[MACE-MPA-0 (machine-learned potential)] RbHg2AsSe in I-4m2, no. 119: formation enthalpy = -0.33 eV per atom
[MACE-MPA-0 (machine-learned potential)] CoTe in P63/mmc, no. 194, under biaxial strain of +1.5% in the (0001) plane: lowest optical-branch frequency at the BZ center (negative for an imaginary mode) = 58.13 cm⁻¹
[r2SCAN meta-GGA] TiMoN2 in P-6, no. 174: density of states within about 0.4 eV of the Fermi energy = 0.162 states/eV per atom
[MACE-MPA-0 (machine-learned potential)] ordered Sn0.5Ge0.5Si2N4 in Pm, no. 6, under biaxial strain of +1% in the (001) plane: E_strained − E_unstrained = 2.248 meV atom⁻¹, average of the two in-plane principal stresses (tension taken as positive) = 2.992 GPa
[DFT (PBEsol)] CaZrSn2Si2 in Imm2, no. 44: density of states within about 0.2 eV of the Fermi energy = 0.536 states/eV per atom
[r2SCAN meta-GGA] Mn2RuCoGe2 in P-6m2, no. 187: magnetic moment per atom = 1.28 μ_B/atom
[HSEsol] BaAgAs in P63/mmc, no. 194, under biaxial strain of -1.5% in the (10-10) plane: calculated bandgap energy = 0.59 eV
[PET-OMat-S (machine-learned potential)] ZrTi3Si2Ge2 in Pm: bulk modulus K = 133 GPa
[AM05] In4Sb3P in P-43m: G_H = 23.20 GPa, VRH-averaged elastic modulus E = 59.42 GPa, single-crystal elastic constant C11 = 66.30 GPa, single-crystal elastic constant C12 = 34.56 GPa, single-crystal elastic constant C44 = 29.93 GPa, Poisson's ratio (Hill) = 0.281
[EAM (force field)] D022 TiAl3, under biaxial strain of +1.5% in the (001) plane (remark: doubtful: it relaxed to a cell whose proportions differ from the given one's by over 8%): E_strained − E_unstrained = 3.320 meV atom⁻¹, average of the two in-plane principal stresses (tension taken as positive) = 2.036 GPa
[DFT (PBEsol)] Rb4PtPdC4 in P-3m1, -1.5% biaxial strain in the (0001) plane: E_strained − E_unstrained = 2.220 meV atom⁻¹, average of the two in-plane principal stresses (tension taken as positive) = -0.891 GPa
[DFT (PBEsol)] NiFe in R-3m, no. 166, under biaxial strain of +0.5% in the (0001) plane: density of states within about 0.2 eV of the Fermi energy = 0.910 states/eV per atom, average v_F = 3.435 10⁵ m/s, spin polarisation of the electronic states near the Fermi level = -47.95 %, maximum spin magnetic moment on a single atom = 2.409 Bohr magnetons, average of the two in-plane principal stresses (tension taken as positive) = 2.085 GPa [experiment: unstrained NiFe (alloy, Fm-3m): ordered moment 2.6 μB (for Fe, neutron diffuse scattering)]
[DFT-LDA] rock-salt HfC, +1.12% shear deformation between [001] and [110]: lowest optical-branch frequency at the BZ center (negative for an imaginary mode) = 455.2 cm⁻¹
[DFT (PBE)] Ta6CN2 in P312, no. 149: density of states within about 0.2 eV of the Fermi energy = 0.305 states/eV per atom, G_H = 151.8 GPa, VRH-averaged elastic modulus E = 385.7 GPa, single-crystal elastic constant C11 = 474.1 GPa, single-crystal elastic constant C12 = 173.4 GPa, single-crystal elastic constant C13 = 185.3 GPa
[MACE-MPA-0 (machine-learned potential)] LiSbTe2 in R-3m, no. 166: lowest optical-branch frequency at the BZ center (negative for an imaginary mode) = 40.22 cm⁻¹
[DFT (PBEsol)] RbAgS in P4/nmm, no. 129: average electron effective mass = 0.18 m₀
[PBE+U] AgFeS2O8 in C2/m, no. 12: V/N = 14.0 Å3/atom
[DFT (PBE)] Hf2Ge in I4/mcm, no. 140, under biaxial strain of +3% in the (100) plane: density of states within about 0.2 eV of the Fermi energy = 0.452 states/eV per atom, E_strained − E_unstrained = 28.25 meV atom⁻¹, average of the two in-plane principal stresses (tension taken as positive) = 7.145 GPa
[GW (G₀W₀@PBE)] ordered W0.5Mo0.5O3 in Amm2, no. 38, +1.2% shear deformation between [100] and [010]: calculated direct gap E_g,dir = 2.418 eV
[HSE06@PBE] ordered Hg0.375Zn0.625S in P3m1, no. 156, (0001) in-plane biaxial strain of +3%, no out-of-plane cell relaxation: calculated direct gap E_g,dir = 1.353 eV
[PBE+D4] ordered AlP0.5As0.5 in R3m, no. 160: lowest optical-branch frequency at the BZ center (negative for an imaginary mode) = 88.58 cm⁻¹
[DFT (PBE)] PdCd in P-6m2, no. 187: crystal density = 10.17 g/cc, mean distance to the closest neighbouring atom = 2.841 angstrom, a-axis length = 3.039 angstrom, c-axis lattice parameter = 4.468 angstrom, mean distance between the palladium site and the 12 closest atoms = 2.940 angstrom
[DFT-LDA] SrCaSn2O6 in P4/mmm: crystal density = 5.968 g/cc, mean distance to the closest neighbouring atom = 2.166 angstrom, a-axis length = 5.662 angstrom, c-axis lattice parameter = 4.002 angstrom, mean distance between the tin site and the 6 closest atoms = 2.002 angstrom
[DFT (PBE)] Fe14CoNi in Cmmm, no. 65, under biaxial strain of +1% in the (001) plane: calculated bandgap energy = 0.00 eV